DFT results

formula, symmetry, case, method, remark, highest zone-center phonon [cm⁻¹], experiment
strontium aluminum carbide (SrAl2C2), P-3m1, -, PET-OMat-S (machine-learned potential), without LO-TO splitting, 551, -
H, I4/mmm, -, HSE06+D3, without LO-TO splitting, 4356, H2 (P63/mmc): highest zone-centre phonon = 4150 cm⁻¹ (coherent Raman spectroscopy of the Q1(0) vibron)
Cd3Zn3S2Te4, P3m1, -, CAM-B3LYP, without LO-TO splitting, 319, -
BaHBrCl, Pm, +0.5% biaxial strain parallel to (001), DFT-r2SCAN, without LO-TO splitting, 4379, -
Nb-Pd compound Nb5Pd, Cmmm, -, DFT-r2SCAN, without LO-TO splitting, 237, -
Pd-In-Tl-Ga compound Pd6In3Tl2Ga, Cmmm, -, DFT-HSE06, without LO-TO splitting, 191, -
Sr-Tb-Zn-Ga compound SrTbZn2Ga2, P-3m1, -, DFT-PBEsol, without LO-TO splitting, 209, -
zinc titanium oxide (ZnTiO3), P-1, -, DFT-PBEsol, without LO-TO splitting, 840, -
2H-TaS2, -, -, rev-vdW-DF2, without LO-TO splitting, 394, "highest zone-centre phonon = 404 cm⁻¹ (2H, single crystal, 300 K, Raman spectroscopy)"
scandium indium aluminum nitride (Sc3InAl2N6), P-3m1, -, PET-OMAD-S (machine-learned potential), without LO-TO splitting, 683, -
In2Ga2SSe3, Pm, -1% biaxial strain in the (001) plane, PET-OMat-S+D3(BJ) (machine-learned potential), without LO-TO splitting, 293, -
cobalt zirconium germanide (Co2ZrGe2), I4/mmm, -0.8% biaxial strain parallel to (110), PET-OMat-S (machine-learned potential), without LO-TO splitting, 332, -
Ti2N2O, C2/m, on the lattice of Hf2N2O, SevenNet-l3i5 (machine-learned potential), without LO-TO splitting, 667, -
monoclinic NiP2, C2/c, -, GAM, without LO-TO splitting, 483, -
MoN2F4, P-1, -, rVV10, without LO-TO splitting, 2321, -
SbAsO4, I41md, -, DFT-PBEsol, without LO-TO splitting, 709, -